According to GGA-PBE, ZrHfO4 in P-4m2 (remark: doubtful) has a static k value of 138. In the lab, Hf0.5Zr0.5O2 (ferroelectric orthorhombic, Pca21) shows a static permittivity of 40 (film, 10 nm, C-V measurement).

At the GGA-PBEsol level, NbTaAgLiO6 in R3 (+1% uniaxial deformation along [1-100]) (remark: doubtful) shows a hole eff. mass (directional harmonic avg.) of 1.811 m_0.